Calculated properties

formula & space group & case & theory & remark & result & experiment \\
\hline
Al$_{2}$CuRh & No. 123 & - & SevenNet-0 (machine-learned potential) & doubtful: it relaxed to a cell whose proportions differ from the given one's by over 8% & shear modulus (Hill average) 34.26 GPa; Young's modulus (Hill average) 96.09 GPa; elastic constant C11 189.1 GPa; elastic constant C12 146.3 GPa; elastic constant C13 146.4 GPa; elastic constant C33 221.4 GPa & - \\
FeGaO$_{3}$ & No. 221 & - & PBE+U & - & net magnetic moment 0.8 μB/atom & FeGaO3 (orthorhombic Pc2_1n, Pna21): saturation moment per atom 0.09 μB (ceramic, 5 K, vibrating sample magnetometry) \\
AuBiTe2O8 & P2 & - & PBEsol & doubtful: the cell's symmetry or starting geometry may have kept it from a lower structure & calculated band gap 0.9 eV & - \\
InB2N2P & Amm2 & - & LDA & doubtful & hole mass (harmonic mean over directions) 0.508 m_e & - \\
LiNaOS & No. 156 & - & PBE & - & volume 17 Å³/atom & - \\
M'-O$_{4}$TaY & - & ε_[010] = +2%, uniaxial & PET-OMat-S (machine-learned potential) & - & energy relative to the unstrained cell 1.424 meV/atom; uniaxial stress, positive in tension 1.664 GPa & - \\
As$_{3}$BiFe$_{4}$Li$_{4}$ & No. 99 & ferromagnetic & AM05 & - & net magnetic moment 0.1 μB/atom & - \\
ordered Si$_{0.5}$Ge$_{0.25}$Sn$_{0.25}$ & No. 156 & under biaxial strain of -3% in the (0001) plane & PBE & - & energy relative to the unstrained cell 22.27 meV/atom; mean in-plane stress, positive in tension -4.957 GPa & - \\
MoSe$_{2}$Te$_{2}$Zr & - & isolated sheet & LDA & - & formation energy -0.6 eV/atom & - \\
orthorhombic LaO$_{3}$Y & No. 62 & - & HSE06@PBE & doubtful: the result may have an error that comes from the set-up or the analysis & calculated band gap 7.1 eV & - \\
β-NaFeO2-type GeN$_{2}$Zn & - & ε_[010] = -1.5%, uniaxial & PBE & - & longest distance from Zn to its first shell of neighbours 2.063 Å; mean transverse strain 0.369 % & - \\
LiLaPbP2 & Pmmm & -2.25% biaxial strain in the (001) plane, other dimensions held & vdW-DF-cx & - & density of states within about 0.2 eV of the Fermi level 0.278 states/eV per atom; mean in-plane stress, positive in tension -4.172 GPa & - \\
ordered Cd$_{0.5}$Zn$_{0.5}$S$_{0.25}$Te$_{0.75}$ & No. 8 & - & PBE+D3 & - & volume 29 Å³/atom & - \\
EuIn$_{4}$Ni & No. 11 & - & PBE+U & - & formation energy -0.3 eV/atom & - \\
Ga$_{2}$LaRh$_{3}$ & No. 191 & under biaxial strain of -2% in the (0001) plane & PBEsol & - & strain normal to the (0001) plane 1.688 % & - \\
CaI$_{3}$Rb & No. 62 & - & PBEsol & - & mean electron effective mass 0.73 m_e & - \\
Cd$_{2}$ClSb & No. 156 & - & PBE & - & volume 34 Å³/atom & - \\
AlGa$_{2}$LuO$_{6}$ & No. 146 & - & SevenNet-l3i5 (machine-learned potential) & - & lowest optical phonon at the zone centre (negative if imaginary) 132.2 cm⁻¹ & - \\
alpha-ClCs & No. 221 & under biaxial strain of -0.75% in the (111) plane & PBEsol & - & lattice constant a 4.060 Å; density 4.178 g/cm³; mean distance to the nearest neighbour 3.505 Å; shortest distance from Cs to its first shell of neighbours 3.505 Å; longest distance from Cs to its first shell of neighbours 3.549 Å; strain normal to the (111) plane 0.652 % & unstrained ClCs (ClCs type, Pm-3m): a = 4.11 Å (form stable below 445 C); unstrained ClCs (cubic, Pm-3m): density 3.97 g/cm³ \\
CuPt-type GaAs$_{0.5}$Sb$_{0.5}$ & - & - & PET-OMAD-S (machine-learned potential) & - & lowest optical phonon at the zone centre (negative if imaginary) 51.33 cm⁻¹ & - \\
O$_{6}$SnSr$_{2}$Zr & No. 87 & - & PBEsol & - & lattice constant a 5.710 Å; lattice constant c 8.240 Å; density 5.949 g/cm³; mean distance to the nearest neighbour 2.165 Å & - \\
cubic perovskite O$_{3}$PbSn & - & - & revPBE & - & volume 14 Å³/atom & O3PbSn (Fd-3m): volume 15.39 Å³/atom (diffraction) \\
Co$_{2}$Fe$_{3}$Ni & No. 65 & - & PBE & - & lattice constant a 3.927 Å; lattice constant b 11.78 Å; lattice constant c 2.985 Å; density 8.275 g/cm³; mean distance to the nearest neighbour 2.457 Å & - \\
SeSr & No. 225 & keeping the SrTe lattice & r2SCAN & - & calculated band gap 2.7 eV & unstrained SeSr (phase not stated): band gap 3.81 eV (2 K, indirect, X-Γ) \\